DFT results

Crystal	Space group	observed	Theory	Cell volume per atom [A^3/atom]
Li3NaGeO4	I4_1/a	volume 10.90 Å³/atom (293 K, diffraction)	DFT-r2SCAN	10.7
Au4Ta3	I4/mmm	-	DFT-r2SCAN	17.6
La3Ca2N4	C2/m	-	DFT-r2SCAN	19.9
PbTc3Mo5W10Sb	Amm2	-	r2SCAN+rVV10	16.6
Cr3B4	Immm	volume 8.20 Å³/atom (diffraction)	DFT-r2SCAN	8.2
KSi8As3	P21/m	-	DFT-r2SCAN	23.7
PtBi2Se2	P1	-	DFT-r2SCAN	27.1
Zn3B4O9	Cmm2	-	DFT-HSE06	8.0
Ni4TmP2	P4_2/mnm	-	DFT-r2SCAN	12.5
sodalite-type zinc selenide	-	ZnSe (F-43m): volume 22.76 Å³/atom (diffraction)	r2SCAN+rVV10	28.1
SnCo2Ti2Te	I-42d	-	DFT-r2SCAN	16.8
Sc2Cr3O12	P-1	-	r2SCAN+rVV10	14.9
MgK2Ge	Cmcm	-	DFT-r2SCAN	34.8
RhZr2B5	R-3m	-	DFT-r2SCAN	10.3
Sr3LuB3O9	Cmc2_1	-	DFT-HSE06	12.7
UNa2SiO6	P4_2/m	UNa2SiO6 (I41/acd): volume 13.52 Å³/atom (diffraction)	DFT-r2SCAN	13.4
VThN3	Pm-3m	-	DFT-r2SCAN	11.4
thallium magnesium fluoride fluoroperovskite	-	-	r2SCAN+rVV10	13.3
Al8DyLi4	I4/mmm	-	DFT-r2SCAN	16.4
CsBe11Hf12VTe12	Cm	-	r2SCAN+rVV10	24.8
MnCl2	P-3m1	-	r2SCAN+rVV10	22.4
Cu2Si2O5	Cmcm	-	DFT-r2SCAN	15.7
RbTaP2O8	P-3	-	DFT-r2SCAN	15.8
Ti3BO	Pmn21	-	DFT-PBEsol	11.4
Zr6Hf6Mg2CaLi18N24	P-3m1	-	DFT-r2SCAN	10.4
InAsSe3	R-3	-	r2SCAN+rVV10	26.1
ilmenite-type sodium niobate	R-3	volume 12.83 Å³/atom (diffraction)	HSE06+D3	12.3
ordered CuIn0.4Al0.6O2	C2/m	-	DFT-HSE06	11.4
KHf3TiN5	R3m	-	DFT-r2SCAN	12.5
HfCa3P2Se2	R-3m	-	r2SCAN+rVV10	23.0
VO2F	P3121	-	r2SCAN+U	11.6
Ge17Se2	R-3m	-	r2SCAN+rVV10	23.1